Simulation summary

r²SCAN gives Cd₅HgSe₃Te₃ (Pm) an average electron effective mass of 0.05 m0. r²SCAN predicts that A15 V3Pd (Pm-3n) has a volumetric mass density of 7.851 g/cc, a mean distance to the closest neighbouring atom of 2.464 Å, a lattice parameter a of 4.787 Å and an average Pd-site bond length (12 nearest neighbors) of 2.676 Å. As measured, it has a = 4.816 Å (diffraction). r²SCAN predicts that Al₂In₂SeS₃ (C2/m) has a D(E) averaged from about 0.4 eV below to about 0.4 eV above EF of 0.063 states/eV per atom. HSE12 gives CuNiCr₂ (P4/mmm) (remark: doubtful: it relaxed to a cell whose proportions differ from the given one's by over 8%) a magnetic moment of 0.00 μB/atom. MACE-MPA-0 (machine-learned potential) predicts that WMoSi3C5 (R3m) has a lowest ω_opt(Γ) (< 0 if imaginary) of 64.04 cm⁻¹. r2SCAN+D3(BJ) predicts that Zn₃SiSe₂F₆ (P-3m1) has an average electron effective mass of 0.38 m0. r2SCAN+SOC gives PbIn₂C (P6₃/mmc) a volume of 21.0 Å³/atom. BEEF-vdW predicts that Al₉NiRu₂Ti₄ (P4mm) has a formation energy of -0.44 eV/atom.